When orthorhombic YSeI (space group Pmmn) (in the YSI lattice) is calculated with rVV10, the calculated smallest direct gap is 1.927 eV.
We ran r²SCAN0 on rhombohedral SnZnSe2 (space group R3m) and found that its calculated band gap is 1.79 eV.
When tetragonal SrAuCuSi2 (space group I-4m2) is calculated with PET-OMAD-S (machine-learned potential), the lowest optical phonon at the zone centre (negative if imaginary) is 68.99 cm⁻¹.
We ran HSE06 on rhombohedral Si5GeSn4 (space group R3m) (at 2 GPa) (remark: doubtful) and found that its calculated smallest direct gap is 0.307 eV.
When orthorhombic BaPb2 (space group Pnma) is calculated with r2SCAN, the density is 7.868 g/cm³, the mean distance to the nearest neighbour is 3.280 Å, the lattice constant a is 10.07 Å, the lattice constant b is 7.385 Å, the lattice constant c is 12.53 Å and the mean distance from the Pb site to its 3 nearest neighbours is 3.113 Å.
When Na2TlNbO4 (space group I-42m) is calculated with r2SCAN, the volume is 16.5 Å³/atom.
When cubic ReO3 (space group Pm-3m) (+1.5% axial strain in the [111] direction) is calculated with PBEsol, the resistivity times mean free path, ρλ (in the basal plane) is 13.19 10⁻¹⁶ Ω m², the resistivity times mean free path, ρλ (along c) is 12.77 10⁻¹⁶ Ω m², the energy relative to the unstrained cell is 1.803 meV/atom and the uniaxial stress, positive in tension is 2.952 GPa.
We ran PET-OMAD-S (machine-learned potential) on cubic LiZrRuAs (space group F-43m) (remark: without LO-TO splitting) and found that its top optical phonon is 383 cm-1.
We ran HSE06 on orthorhombic LuVO4 (space group Cmcm) and found that its calculated band gap is 4.85 eV. In the lab, LuVO4 (I41/amd) shows a band gap of 3.79 eV (normal-incidence reflectance maximum).
We ran optB88-vdW on trigonal BaLuPd2Ga2 (space group P-3m1) and found that its calculated band gap is 0.00 eV.
When triclinic Au2Al2Se3S (space group P1) is calculated with r2SCAN, the density is 6.968 g/cm³, the mean distance to the nearest neighbour is 2.405 Å, the lattice constant a is 3.724 Å, the lattice constant b is 6.391 Å, the lattice constant c is 7.697 Å and the mean distance from S to its 4 nearest neighbours is 2.426 Å.
We ran mBJ on orthorhombic Be2SiCN4 (space group I2_12_12_1) and found that its calculated band gap is 4.77 eV.
We ran SevenNet-l3i5 (machine-learned potential) on tetragonal Ta5Mn (space group P4/mmm) (remark: without LO-TO splitting) and found that its top optical phonon is 197 cm-1.
We ran r2SCAN on K2NaLiSSe (space group Pmm2) (+1% biaxial strain in the (100) plane) and found that its static permittivity is 10.8.
We ran v2-sregTM on trigonal LuInW2O8 (space group P-3m1) (remark: doubtful) and found that its hole mass (harmonic mean over directions) is 1.941 m_e.
We ran PBEsol on monoclinic Mg2Cd2Se3Te (space group Cm) and found that its lowest optical phonon at the zone centre (negative if imaginary) is 42.74 cm⁻¹.
We ran PET-OMAD-S (machine-learned potential) on trigonal Hf2W3VC6 (space group P3m1) and found that its volume is 10.6 Å³/atom.
When trigonal CaSn2 (space group P-3m1) is calculated with r2SCAN (remark: without LO-TO splitting), the top optical phonon is 163 cm-1.
We ran r2SCAN on thortveitite (Sc2Si2O7) and found that its mean distance from Sc to its 6 nearest neighbours is 2.131 Å.
We ran SOGGA on cubic YScInGa (space group F-43m) and found that its energy of formation is -0.54 eV/atom.
When SrAgIn (space group Imm2) is calculated with HSE12s, the volume is 28.3 Å³/atom.
When monoclinic ZrTiZnN (space group P2/m) is calculated with WC, the density of states within about 0.4 eV of the Fermi level is 0.571 states/eV per atom.
When rhombohedral ZnHOF (space group R3m) (relaxed from R3m) is calculated with G0W0+BSE, the binding energy of the lowest direct exciton is 0.721 eV, the energy of the lowest bright exciton is 5.470 eV and the refractive index at 589 nm with excitons is 1.606.
We ran DD-PBE0 on CaAgSCl (space group R3m) and found that its calculated smallest direct gap is 3.404 eV.